NbMoRuCo in Pmmm was studied in LDA, where its density of states within about 0.2 eV of the Fermi level equals 1.094 states/eV per atom and its mean Fermi velocity equals 4.334 10⁵ m/s.
Ga (elemental gallium) in I-43d (under uniaxial strain of +1.6% in the [111] direction, other dimensions fixed) was studied in PBEsol, where its density of states within about 0.2 eV of the Fermi level equals 0.408 states/eV per atom, its energy relative to the unstrained cell equals 1.068 meV/atom and its uniaxial stress, positive in tension equals 1.287 GPa.
Within PBE, BeZn2 in Amm2 ((100) plane strained biaxially by +0.5%) is found to have a density of states within about 0.2 eV of the Fermi level of 0.202 states/eV per atom, an energy relative to the unstrained cell of 0.257 meV/atom and a mean in-plane stress, positive in tension of 0.799 GPa.
Within PBE, TaNbTi2Si4 in Pmmm (at a pressure of 2.5 GPa) is found to have a density of states within about 0.2 eV of the Fermi level of 0.540 states/eV per atom.
As measured, CoPt (P4/mmm) has an ordered moment of 1.7 μB (for Co, on a powder). Bh CoPt in P-6m2 (at 6 GPa) was studied in PBEsol, where its density of states within about 0.2 eV of the Fermi level equals 0.966 states/eV per atom, its mean Fermi velocity equals 3.736 10⁵ m/s, its spin polarisation near the Fermi level equals -63.35 % and its largest spin moment on one atom equals 1.869 μB.
Within PBE, TiTaO4 in P-4m2 (cell parameters taken from ScTaO4) is found to have a density of states within about 0.2 eV of the Fermi level of 0.700 states/eV per atom, a spin polarisation near the Fermi level of 84.52 % and a largest spin moment on one atom of 0.687 μB.
SnNbGe2 in P3m1 was studied in PBE+SOC, where its density of states within about 0.2 eV of the Fermi level equals 0.729 states/eV per atom and its mean Fermi velocity equals 2.821 10⁵ m/s.
Heusler CrFe2Si was studied in PBEsol, where its density of states within about 0.2 eV of the Fermi level equals 1.437 states/eV per atom, its mean Fermi velocity equals 1.058 10⁵ m/s, its spin polarisation near the Fermi level equals 97.66 %, its largest spin moment on one atom equals 1.371 μB, its Drude plasma energy (mean over directions) equals 2.062 eV and its resistivity times mean free path, ρλ (mean over directions) equals 15.05 10⁻¹⁶ Ω m².
Within optB88-vdW, W3Se4Te2 in P3m1 (cell parameters taken from Pt3Se4Te2) (remark: doubtful) is found to have a density of states within about 0.2 eV of the Fermi level of 0.765 states/eV per atom.
PtSTe in P3m1 (at a pressure of 0.5 GPa) was studied in r²SCAN+D3(BJ), where its density of states within about 0.2 eV of the Fermi level equals 0.222 states/eV per atom and its mean Fermi velocity equals 4.606 10⁵ m/s.
Sr2HfMnO6 in P4/mmm was studied in PW91 (remark: not the ground state; doubtful), where its density of states within about 0.2 eV of the Fermi level equals 0.103 states/eV per atom and its spin polarisation near the Fermi level equals 90.86 %.
Sr2FeVO6 in P4/mmm (at a pressure of 16 GPa) was studied in LDA, where its density of states within about 0.2 eV of the Fermi level equals 0.243 states/eV per atom, its spin polarisation near the Fermi level equals -40.46 % and its largest spin moment on one atom equals 2.090 μB.